[LDA+SOC] tetragonal CoPt4 [I4/mmm], spins ferromagnetic: theoretical band gap = 0.00 eV
[PET-OMAD-S (machine-learned potential)] rhombohedral Cs2K2CdAsP [R-3m], R-3m order with 100% unlike pairs: bulk modulus = 15 GPa
[HSE06] FeCoPd6 [P4/mmm], at 10 GPa: density of states within about 0.2 eV of the Fermi level = 0.447 states/eV per atom, spin polarisation near the Fermi level = -57.24 %, largest spin moment on one atom = 3.731 μB
[r2SCAN+D3(BJ)] C6H11F6N2P [P21/c], at 2 GPa (remark: without LO-TO splitting): top optical phonon = 3342 cm-1
[MACE-MPA-0 (machine-learned potential)] Al2CuAgO4 [P-6m2]: lowest optical phonon at the zone centre (negative if imaginary) = 70.30 cm⁻¹
[r2SCAN] La2YIn3S6 [C2/m], +1.5% biaxial strain in the (010) plane: theoretical band gap = 1.71 eV
[PBEsol+D3(BJ)] alpha-selenium dioxide, at 4.5 GPa: volume = 12.6 Å³/atom; vs measured: SeO2 (P42/mbc) at ambient pressure: volume 14.75 Å³/atom (286 K, diffraction)
[r2SCAN] rhombohedral Sc2TiInO6 [R3], on the lattice of Sc2TiBiO6: mean distance to the nearest neighbour = 2.067 Å, mean distance from the In site to its 3 nearest neighbours = 2.207 Å
[r2SCAN] AlB5N6 [P3m1], -1.2% biaxial strain in the (10-10) plane: volume = 6.5 Å³/atom
[r2SCAN] tetragonal SrRu2SiP [I4mm]: energy of formation = -0.89 eV/atom
[HSE06] orthorhombic Pt3Ni3Cd2 [Pmmm]: density of states within about 0.2 eV of the Fermi level = 0.285 states/eV per atom, spin polarisation near the Fermi level = -18.69 %, largest spin moment on one atom = 0.977 μB
[r2SCAN] monoclinic YScSe2O6F2 [Pm], -0.8% biaxial strain in the (010) plane (remark: doubtful): hole mass (harmonic mean over directions) = 1.887 m_e
[HSEsol] monoclinic SrCF [C2/m]: theoretical smallest direct gap = 5.044 eV
[r2SCAN] Mn2FeCo [Amm2]: lattice constant a = 3.842 Å, lattice constant b = 2.422 Å, lattice constant c = 17.50 Å, density = 9.164 g/cm³, mean distance to the nearest neighbour = 2.335 Å, shortest distance from Co to its first shell of neighbours = 2.318 Å
[HSE06] monoclinic Sr2AgTl [P2_1/m]: theoretical band gap = 0.00 eV
[LDA] Co2PtPd [Pmmm], on the lattice of Co2PtCu: density of states within about 0.2 eV of the Fermi level = 1.051 states/eV per atom, mean Fermi velocity = 3.477 10⁵ m/s, spin polarisation near the Fermi level = -53.24 %, largest spin moment on one atom = 1.685 μB, magnetocrystalline anisotropy (positive for an easy axis) = 0.254 meV/atom, magnetocrystalline anisotropy per volume (positive for an easy axis) = 3.506 MJ/m³
[PBEsol] tetragonal Li8Pb [I4/mmm]: energy of formation = -0.15 eV/atom
[PBEsol] tetragonal YAgSe2 [P-42_1m]: lowest optical phonon at the zone centre (negative if imaginary) = 43.91 cm⁻¹
[r2SCAN] ScCoBC [Pm], Pm order with 100% unlike pairs: volume = 11.0 Å³/atom
[PET-MAD-S 1.6 (machine-learned potential)] cubic potassium hexafluorostannate [Fm-3m]: volume = 16.5 Å³/atom
[HSE06] Y4AuHg [P4/mmm]: theoretical band gap = 0.00 eV
[HSE06] K2VCl3F [Immm], spins ferromagnetic: net moment = 0.43 μB/atom
[PET-OMat-S (machine-learned potential)] monoclinic Fe3Ni7 [C2/m]: lowest optical phonon at the zone centre (negative if imaginary) = 121.2 cm⁻¹
[r2SCAN] C15 UIr2 (remark: doubtful): volume = 17.8 Å³/atom; vs measured: volume 17.64 Å³/atom (diffraction)